ordered Hf$_{0.5}$Zr$_{0.5}$Si$_2$ (Amm2, No. 38) by GGA-PBE => theoretical band gap 0.00 eV
InCu$_2$ScO$_4$ (C2/m, No. 12), -1% biaxial strain in the (001) plane by GGA-PBEsol => theoretical band gap 1.25 eV
GeSi$_5$ (Imm2, No. 44), +1.2% shear strain between [100] and [001] by GFN1-xTB (tight binding) => theoretical band gap 0.40 eV
2H-WSe2 (P63/mmc) by GW (G0W0 from PBE) => theoretical band gap 1.31 eV [observed: band gap 1.2 eV (2H)]
WTaS3Se (P3m1), on the lattice of WReS3Se by PBE+D3(BJ) => theoretical band gap 0.00 eV
InGa$_2$N$_3$ (C2/m, No. 12) by LAK => theoretical band gap 1.10 eV
sodium carbide (I4$_1$/acd, No. 142) by GGA-PBE => theoretical band gap 3.40 eV
Tl2PbO3 (Cmcm), on the lattice of Cs2PbO3 by HSE => theoretical band gap 1.41 eV
zincblende indium phosphide (F$\bar{4}$3m, No. 216) by GW (G0W0 from PBE) => theoretical band gap 1.21 eV [observed: band gap 1.35 eV (cubic (-43m))]
Sn$_3$Se$_4$Te$_2$ (P$\bar{3}$m1, No. 164) by r²SCAN => theoretical band gap 0.00 eV
ordered Hf$_{0.75}$Zr$_{0.25}$Se$_{1.25}$Te$_{0.75}$ (Pm, No. 6) by HSE => theoretical band gap 0.00 eV
potassium telluride (Fm$\bar{3}$m, No. 225) by DFT-LDA => theoretical band gap 2.17 eV
barium iodide (P$\bar{3}$m1, No. 164) by DFT-LDA => theoretical band gap 3.17 eV
Sn2S3Se, sheet, +1% biaxial strain in its plane by rSCAN => theoretical band gap 1.45 eV
ordered Sn$_{0.5}$Ge$_{0.5}$ (P6$_3$mc, No. 186) by r²SCAN+D3(BJ) => theoretical band gap 0.00 eV
ordered Hf$_{0.5}$Zr$_{0.5}$O$_2$ (P$\bar{4}$m2, No. 115), +1.6% biaxial strain in the (001) plane, other dimensions held by HSE06@PBE => theoretical band gap 6.03 eV
Ge$_2$SbAlTe$_5$ (P3m1, No. 156), P3m1 order with 30% unlike pairs by HSE => theoretical band gap 0.00 eV
Al$_6$PAs$_5$ (P3m1, No. 156), on the lattice of Ga6PAs5 by GGA-PBE => theoretical band gap 1.63 eV
MnHfSr$_2$O$_6$ (P4/mmm, No. 123), at 15 GPa by GGA-PBEsol (remark: not the ground state) => theoretical band gap 0.00 eV
AlNbO4 (P-4m2) by GW (G0W0 from PBE) => theoretical band gap 3.63 eV
cubic perovskite potassium niobate, +0.75% biaxial strain in the (001) plane by GW (G0W0 from PBEsol) => theoretical band gap 2.53 eV
InAg$_2$Sb (I4/mmm, No. 139), at 4 GPa by GGA-PBE => theoretical band gap 0.00 eV
InGa3O6 (Cm) by HSE06@PBE => theoretical band gap 3.58 eV [observed: (In0.25Ga0.75)2O3 (alloy): band gap 4.55 eV (film)]
TiLa$_2$N$_2$S$_2$ (P$\bar{6}$m2, No. 187) by HSE => theoretical band gap 0.39 eV
GaZrHf (Ima2, No. 46), on the lattice of HfZrAl by GGA-PBE => theoretical band gap 0.00 eV
1T-hafnium diselenide (P$\bar{3}$m1, No. 164) by DFT-LDA (remark: doubtful: the gap is so narrow that the bands may be crossed or inverted) => theoretical band gap 0.02 eV [observed: band gap 1.13 eV]
alpha-PbO2-type germanium dioxide by HSE06@PBE => theoretical band gap 3.13 eV [observed: GeO2 (rutile, P42/mnm): band gap 4.68 eV]
LuCsC$_2$O$_6$ (C2/c, No. 15), -2% uniaxial strain along [100] by HSE06@PBE => theoretical band gap 6.54 eV
CuAu-ordered GaAs$_{0.5}$Sb$_{0.5}$ by HSE => theoretical band gap 0.49 eV [observed: GaAs0.5Sb0.5 (alloy, F-43m): band gap 0.81 eV]
Na2La2Si3O10 (I4/mmm) by PBE0 => theoretical band gap 5.19 eV
InAlP2 (P-4m2), +1% biaxial strain in the (001) plane by B3PW91 => theoretical band gap 2.75 eV [observed: Al0.5In0.5P (alloy, F-43m): smallest direct gap 2.61 eV (film, 6e+17 carriers per cm³, p-type cladding layer in laser structure, photoreflectance)]
AsTaO$_4$ (Cmmm, No. 65), started as P-1 by HSE06@PBE => theoretical band gap 2.12 eV